trigonal ordered In0.5Ga0.5N (P3m1), pressure: 6 GPa / LDA / theoretical energy band gap: 0.56 eV [observed: In0.5Ga0.5N (alloy, wurtzite, P63mc): band gap 1.75 eV (film, 295 K, optical absorption)]
tetragonal ordered Al0.5Ga0.5P (P-4m2) / PET-OMAD-S (machine-learned potential) (remark: without LO-TO splitting) / ω_max(Γ): 426 1/cm
tetragonal NbBa2ScO6 (P4/mmm), +1.5% isotropic strain within the (001) plane / B3LYP+D3(BJ)-ATM / theoretical energy band gap: 2.09 eV
orthorhombic GaIn2P3 (Imm2), under uniaxial strain of -1.6% in the [001] direction / PET-OMat-S (machine-learned potential) / E(ε) − E(0): 1.238 meV atom⁻¹ / uniaxial stress (tension positive): -0.985 GPa
Ca2NdIn (Fm-3m) / MACE-MPA-0 (machine-learned potential) / E_form: -0.09 eV/atom
monoclinic Al2Ga3InSb6 (Cm) / HSE06@PBE / theoretical smallest direct gap: 0.672 eV
bcc Mo / PBEsol / D(E) averaged from about 0.2 eV below to about 0.2 eV above EF: 0.609 states/eV per atom / avg. Fermi velocity vF: 8.174 10⁵ m/s
SnTaS4, ultrathin sheet / PBE / a-axis lattice constant: 3.565 Å / unit-cell edge length b: 6.516 Å / mean distance to the closest neighbouring atom: 2.500 Å / thickness d from the bottommost to the topmost atom: 2.881 Å / shortest Sn nearest-neighbour distance: 2.616 Å / maximum first-shell bond length around tin: 2.662 Å
orthorhombic TiZrN (Pmn21) / PET-OMAD-S (machine-learned potential) / softest optical mode frequency at q = 0 (negative if unstable): 118.6 1/cm
trigonal ordered Hg0.25Mg0.75S0.75Se0.25 (P3m1) / SCAN (remark: doubtful: it includes the strain energy of another functional's geometry) / E_form: -1.25 eV/atom
Li4ReO4 (I4/m) / revTPSS / D(E) averaged from about 0.2 eV below to about 0.2 eV above EF: 0.178 states/eV per atom / spin polarization near EF: 20.09 % / largest atomic spin magnetic moment: 0.182 μ_B
orthorhombic AgCu2F4 (Cmmm) / PBE / E_form: -1.14 eV/atom
trigonal Mo2WNbS8 (P3m1), +1.5% isotropic strain within the (0001) plane / LDA (remark: doubtful: the average over energy may be far from the value at the Fermi level itself, and can even change the other way) / D(E) averaged from about 0.4 eV below to about 0.4 eV above EF: 0.191 states/eV per atom
monoclinic Mo2WAl (P2/m), biaxially strained by +1.6% in the (100) plane, cell otherwise fixed / PBEsol / D(E) averaged from about 0.2 eV below to about 0.2 eV above EF: 0.703 states/eV per atom / avg. Fermi velocity vF: 4.038 10⁵ m/s / E(ε) − E(0): 12.70 meV atom⁻¹ / average in-plane stress (σxx + σyy)/2 (tensile > 0): 8.376 GPa
rock-salt TiN (Fm-3m), +1.5% uniaxial strain along [111] / MEAM (force field) / E(ε) − E(0): 2.588 meV atom⁻¹ / uniaxial stress (tension positive): 5.860 GPa
MnP-type FeP / PBEsol / largest atomic spin magnetic moment: 0.695 μ_B [observed: ordered moment 0.41 μB (MnP type, for Fe, double helix)]